Simulation summary

When rhombohedral GdCuAl2 in R-3m, no. 166 is calculated with PBE+U, the length of lattice vector a is 5.517 Å and the c-axis length is 25.29 Å.
When a sheet of FeI2 is calculated with LDA, the E_vac − EF is 5.1 eV.
When a sheet of Zr2P2ClBr (+1% biaxial strain in its plane) is calculated with PBEsol (remark: doubtful: the gap is so narrow that the bands may be inverted), the average electron effective mass is 0.71 m_0.
When hexagonal WMo2ReS8 in P-6m2, no. 187 is calculated with PBE+D3(BJ), the average DOS within approximately ±0.4 eV of the Fermi level is 0.253 states/eV per atom.
When anti-Ruddlesden-Popper Ca4Sb2O (-1% biaxial strain in the (001) plane) is calculated with r²SCAN, the mean atomic volume is 25 A^3/atom. As measured, unstrained Ca4Sb2O (I4/mmm) has a volume of 25.53 Å³/atom (diffraction).
We ran PBEsol on monoclinic GaAl5N3P3 in Cm, no. 8 (+1% biaxial strain in the (001) plane, other dimensions held) and found that its total energy per atom referenced to zero strain is 2.272 meV per atom and its average of the two in-plane principal stresses (tension taken as positive) is 2.498 GPa.
We ran LDA on orthorhombic Y2HfNb in Pmm2, no. 25 and found that its average DOS within approximately ±0.2 eV of the Fermi level is 1.234 states/eV per atom and its mean Fermi speed is 2.522 10⁵ m/s.
When orthorhombic Cs2Pt3S2Se2 in Fmm2, no. 42 (-1% biaxial strain in the (001) plane) is calculated with PET-OMAD-S+D3(BJ) (machine-learned potential), the mean atomic volume is 25 A^3/atom.
We ran PBE+U on trigonal SrMnZnF6 in P-31c, no. 163 and found that its E_form is -3.3 eV per atom.
We ran WC on Ti4AlN3 in P63/mmc (-2% biaxial strain in the (0001) plane) and found that its total energy per atom referenced to zero strain is 13.64 meV per atom and its average of the two in-plane principal stresses (tension taken as positive) is -10.32 GPa.
We ran LDA on monoclinic Sr2CP2Cl2 in C2/m, no. 12 and found that its E_form is -1.3 eV per atom.
We ran MACE-MPA-0+D3(BJ) (machine-learned potential) on tetragonal Cs2HgF4 in I4/mmm, no. 139 (+3% biaxial strain in the (001) plane) and found that its total energy per atom referenced to zero strain is 6.504 meV per atom and its average of the two in-plane principal stresses (tension taken as positive) is 1.454 GPa.
We ran PBEsol on SnGeSi4 in Imm2 and found that its length of lattice vector a is 3.992 Å, its length of lattice vector b is 3.998 Å, its c-axis length is 16.98 Å, its volumetric mass density is 3.721 g/cc and its mean nearest-neighbor separation is 2.421 Å.
We ran r²SCAN on tetragonal Hf2GeSiO8 in I-4, no. 82 and found that its harmonic average of the effective mass of holes over crystal directions is 1.504 m_0.
When tetragonal BaCaFe2O6 in P4/mmm, no. 123 (no spin) is calculated with PBEsol (remark: doubtful), the c-axis length is 7.259 Å.
We ran MACE-MPA-0 (machine-learned potential) on trigonal Ga3Sb2As in P3m1, no. 156 (-1.5% biaxial strain in the (0001) plane) and found that its mean atomic volume is 27 A^3/atom.
We ran optB88-vdW on hcp Li in P63/mmc, no. 194 (-1% uniaxial strain along [11-20]) and found that its average DOS within approximately ±0.2 eV of the Fermi level is 0.486 states/eV per atom, its mean Fermi speed is 7.666 10⁵ m/s, its total energy per atom referenced to zero strain is 0.003 meV per atom and its uniaxial stress σ (positive in tension) is -0.124 GPa.
We ran PBEsol on monoclinic GeSi2Sb4 in P21/m, no. 11 and found that its volumetric mass density is 4.646 g/cc, its mean nearest-neighbor separation is 2.640 Å, its length of lattice vector a is 10.85 Å, its length of lattice vector b is 4.033 Å, its c-axis length is 10.89 Å and its conventional unit cell angle β is 112.6 degrees.
We ran PBE on trigonal InScN2 in P3m1, no. 156 and found that its total (electronic + ionic) dielectric constant is 13.
We ran MS2 on orthorhombic Nb2CN in Cmmm, no. 65 and found that its calculated bandgap energy is 0.0 eV.
When NiAl3 in R-3m (+1.5% biaxial strain in the (0001) plane, other dimensions held) is calculated with PBEsol, the mean nearest-neighbor separation is 2.552 Å, the minimum first-shell distance around Al is 2.453 Å and the largest Al–ligand distance in the first coordination shell is 2.858 Å.
We ran PET-MAD-S 1.6 (machine-learned potential) on trigonal GaAlNAs in P3m1, no. 156 (-3% biaxial strain in the (0001) plane) and found that its total energy per atom referenced to zero strain is 17.73 meV per atom and its average of the two in-plane principal stresses (tension taken as positive) is -5.922 GPa.
We ran PBE on tetragonal PbSiGe2 in P-4m2, no. 115 and found that its mean atomic volume is 27 A^3/atom.
We ran PBE+D3(BJ) on monoclinic Ga5PAs3Sb in Cm, no. 8 (remark: doubtful: the gap is so narrow that the bands may be inverted) and found that its average electron effective mass is 0.02 m_0.
When Ti2VMoN2 in Imm2 (-1% uniaxial strain along [010]) is calculated with r²SCAN, the largest Ti–ligand distance in the first coordination shell is 2.106 Å and the mean transverse strain ε_trans is 0.329 %.
We ran vdW-DF-cx on orthorhombic CoNiSn8 in C222, no. 21 (remark: without LO-TO splitting) and found that its highest optical phonon frequency at Γ is 198 cm⁻¹.
We ran PBE on TaCr5N6 in Cm (spins ferromagnetic) and found that its average DOS within approximately ±0.4 eV of the Fermi level is 0.638 states/eV per atom, its spin polarization near EF is 4.56 % and its maximum local spin moment is 0.591 μ_B.
When hexagonal SbTaP2I2 in P-6m2, no. 187 (on the lattice of SbTaAs2I2) is calculated with PBEsol, the average DOS within approximately ±0.2 eV of the Fermi level is 0.503 states/eV per atom.
When orthorhombic BaSnHf2O6 in Amm2, no. 38 (+0.5% uniaxial strain along [100]) is calculated with PBE, the length of lattice vector a is 8.404 Å, the length of lattice vector b is 5.906 Å, the c-axis length is 5.998 Å, the volumetric mass density is 7.909 g/cc, the mean nearest-neighbor separation is 2.159 Å and the minimum first-shell distance around Ba is 2.868 Å.
We ran RPBE+D3 on monoclinic Hg2ZnTe3 in C2, no. 5 (-1% biaxial strain in the (001) plane) and found that its harmonic average of the effective mass of holes over crystal directions is 0.515 m_0, its total energy per atom referenced to zero strain is 0.878 meV per atom and its average of the two in-plane principal stresses (tension taken as positive) is -0.452 GPa.
When tetragonal Cd4Mg3ZnTe8 in I-4m2, no. 119 (at 1.5 GPa) is calculated with PBEsol, the average electron effective mass is 0.11 m_0.
We ran HSE06 on InGaAlAs3 in Imm2 and found that its calculated bandgap energy is 1.3 eV.